Simulation summary

NaCuAs (P63/mmc), Ti substituting for Na, 1 in 8 by revPBE (remark: doubtful: it includes the strain energy of another functional's geometry) → substitution energy E_sub -0.80 eV
AlInGaN3 (C2/m) by PET-OMAD-S (machine-learned potential) → enthalpy of formation -0.37 eV atom⁻¹
cryolite-type ScNa3Cl6, point defect Ti_{Sc}, 1 of 4 replaced by PET-OMat-S (machine-learned potential) → substitution energy E_sub 2.31 eV
indium phosphide, (110) face, film 10.5 angstroms in thickness by PBE+D3(BJ) → conduction band minimum below the vacuum level 4.18 eV [experimental value: electron affinity 4.4 eV ((110) face, derived from the photoelectric threshold)]
TaTi (Cmmm), (010) face, film 13.7 angstroms in thickness by optB88-vdW → calculated VBM–CBM gap 0.00 eV
HfGeO4 (I-4m2), (100) surface, 3.9 Å film by HSE06@PBE → calculated VBM–CBM gap 4.75 eV
Bi3SbSe3Te3, I substituting for Se (next to 3 Bi) in a sheet, 1 in 6 by revPBE (remark: doubtful) → total magnetic moment per cell 0.333 μB, highest spin moment of any atom 0.036 μB
Sb2S2BrI, point defect Se_{I} in a sheet, Se doping level: 25% by HSEsol (remark: doubtful) → E_vac − E_VBM 5.86 eV
Os3LuB2 (P6/mmm), point defect Pt_{Os}, 1 of 18 replaced by PET-OMAD-S (machine-learned potential) → substitution energy E_sub -0.88 eV
Zr2SrBaO6 (I-42m) by rigid-ion Morse (force field) → V/N 14.5 Å³/atom
MoNiP2 (P63/mmc), point defect Vac_{P} (q = 0), 32-atom supercell, elemental reference states by DFT-PBE → E_form 2.13 eV
β-PbLi (Pm-3m), (110) face, film 12.4 angstroms in thickness by DFT-PBEsol → surface energy γ 0.53 J m-2
MoSSe (P63mc), point defect Vac_{Mo} (q = 0), calculated in a cell of 24 atoms by HSE03 → total magnetic moment per cell 0.001 μB, highest spin moment of any atom 0.001 μB
ScSbTe3 (P2/m), isolated sheet, number of layers: 3 by DFT (LDA) → calculated VBM–CBM gap 0.22 eV
SnGeSe4, isolated sheet by MACE-MPA-0 (machine-learned potential) → enthalpy of formation -0.23 eV atom⁻¹
Au3Cu (Pm-3m) by DFT-PBEsol → unit cell dimension a 3.973 Å, density ρ 17.33 g cm⁻³, mean nearest-neighbour distance 2.809 Å, separation of the closest pair of atoms 2.809 Å [experimental value: a = 3.98 Å (diffraction)]
TiTaSiGe (Cm), (010) surface, 3.6 Å film by DFT-PBE → surface energy γ 1.70 J m-2
cesium chloride, (001) slab, roughly 14 Å in thickness, outermost Cs sites occupied by Rb by DFT-PBEsol → calculated VBM–CBM gap 4.63 eV
NiFe2Ru (P4/mmm) by DFT-r2SCAN → highest spin moment of any atom 3.031 μB
alpha-germanium nitride, point defect Al_{Ge} (site 2 of 2), 1 of 12 replaced by PBE+D3(BJ) (remark: doubtful: it includes the strain energy of another functional's geometry) → substitution energy E_sub -1.04 eV
NbZr2C2N (P-3m1), point defect Mo_{Nb}, 1 of 4 replaced by DFT-r2SCAN → unit cell dimension a 3.253 Å, unit-cell edge length c 7.876 Å, mean distance between the dopant and its 6 nearest neighbours 2.272 Å, per-atom volume change ΔV/V0 -0.710 %
Be4CdS3Se2 (Cm), point defect Vac_{Be} (q = 0) (site 2 of 4), calculated in a cell of 30 atoms by SCAN (remark: doubtful: the moment doesn't fit the electron count, so bands are partly filled on this k-mesh) → calculated max. energy gap near EF 2.138 eV, calculated energy gap between occupied and unoccupied states 0.000 eV
praseodymium (P63/mmc) by DFT-PBEsol → density of states N(E) averaged over approximately EF ± 0.2 eV 6.065 states/eV per atom, mean magnitude of the group velocity on the Fermi surface 1.098 10⁵ m/s, electron spin polarization in an energy window around EF 69.88 %, highest spin moment of any atom 1.752 μB [experimental value: Pr (α-dcph, P63/mmc): ordered moment 0.36 μB (for Pr)]
Pb5S3SeTe (R3m), point defect Bi_{Pb} (site 1 of 5), 1 of 20 replaced by DFT (LDA) (remark: doubtful: it includes the strain energy of another functional's geometry) → substitution energy E_sub 0.87 eV
MnP-type palladium monosilicide by AM05 → density of states N(E) averaged over approximately EF ± 0.2 eV 0.287 states/eV per atom
YScSi2O7 (C2), neutral Si vacancy, 33-atom cell by DFT-PBEsol (remark: doubtful: the run may have ended in a false, metastable or unconverged electronic or spin state) → total magnetic moment per cell 4 μB, highest spin moment of any atom 1.130 μB
ZnMg3O4 (P3m1), (11-20) face, film 4.8 angstroms in thickness by PBE0@PBE → E_vac − E_VBM 7.12 eV
orthorhombic dicobalt phosphide by DFT-PBEsol → V/N 10.2 Å³/atom [experimental value: volume 10.92 Å³/atom (diffraction)]
Si3GeSn2 (P3m1) by DFT-PBE (remark: doubtful) → Voigt–Reuss–Hill shear modulus 39.75 GPa, Young's modulus (Voigt–Reuss–Hill average) 97.44 GPa, elastic modulus C11 117.8 GPa, elastic modulus C12 32.73 GPa, elastic modulus C13 25.77 GPa, elastic modulus C33 128.7 GPa
ZrSnS2Se2 (P2/m), sheet, 2 layers by PBE+D3(BJ) → E_vac − EF 5.93 eV
AlGaZn (R-3m), (0001) face, film 6.9 angstroms in thickness by DFT-PBEsol → surface energy γ 0.73 J m-2
Ge7C (P-43m) by LAK (remark: doubtful: it includes the strain energy of another functional's geometry) → enthalpy of formation 0.33 eV atom⁻¹